Calculated properties

## Cs$_{2}$TeO$_{2}$F$_{4}$ [I4/mmm]
r2SCAN+rVV10 results
V/N: 20.8 Å³/atom

## GeSe (germanium selenide) [Cmcm]
r2SCAN+rVV10 results
V/N: 26.2 Å³/atom
observed: GeSe (Pnma): volume 22.57 Å³/atom (diffraction)

## La$_{2}$CuAl$_{7}$ [I4/mmm]
r²SCAN results
V/N: 20.4 Å³/atom

## orthorhombic bismuth metasilicate [Cmc2$_{1}$], no spin
r²SCAN results
V/N: 14.0 Å³/atom

## CdCN$_{2}$ (cadmium cyanamide) [R$\bar{3}$m]
HSE06+D3 results
V/N: 13.0 Å³/atom
observed: volume 13.10 Å³/atom (diffraction)

## AsSe$_{2}$ [C2/m]
rev-vdW-DF2 results
V/N: 24.7 Å³/atom

## Cd$_{31}$Be$_{8}$IrTe$_{40}$ [P1]
r2SCAN+rVV10 results
V/N: 31.5 Å³/atom

## MnCu$_{4}$ [I4/m]
r²SCAN results
V/N: 12.0 Å³/atom

## ordered Mg$_{0.25}$Cd$_{0.75}$Se [P$\bar{4}$3m]
HSE06+D3 results
V/N: 27.0 Å³/atom

## CdSbAs [P3m1]
r2SCAN+rVV10 results
V/N: 24.4 Å³/atom

## Ti15TcS32 [Cm]
r²SCAN results
V/N: 19.7 Å³/atom

## Nb40BC28 [C2], no spin
r²SCAN results
V/N: 12.9 Å³/atom

## Al$_{2}$SiTe [I$\bar{4}$2d]
HSE results
V/N: 26.4 Å³/atom

## LaCuIn4 [Cmcm]
r²SCAN results
V/N: 23.8 Å³/atom

## Cd2TeO5 [C2/c]
r²SCAN results
V/N: 12.8 Å³/atom

## Ca$_{16}$PN$_{8}$F$_{7}$ [P$\bar{1}$]
HSE results
V/N: 16.2 Å³/atom

## BaCaLaBiO$_{6}$ [Cmme], no spin
r2SCANh results
V/N: 15.3 Å³/atom

## NiPt$_{7}$N$_{16}$ [R$\bar{3}$]
r²SCAN results
V/N: 9.2 Å³/atom

## Ca$_{3}$Ni$_{4}$V(SO$_{4}$)$_{8}$ [C2/m]
r2SCAN+U results
V/N: 11.9 Å³/atom

## TiNb$_{2}$O$_{6}$ [P321]
r²SCAN results
V/N: 11.2 Å³/atom

## Co9Si4 [I4/mcm]
r²SCAN results
V/N: 12.7 Å³/atom

## Zr$_{2}$S$_{3}$ [C2/m]
r²SCAN results
V/N: 20.5 Å³/atom

## Hg$_{7}$Cd$_{8}$OsTe$_{8}$S$_{8}$ [P1]
r2SCAN+rVV10 results
V/N: 29.0 Å³/atom

## infinite-layer SrCuO$_{2}$
r2SCAN+U results
V/N: 13.2 Å³/atom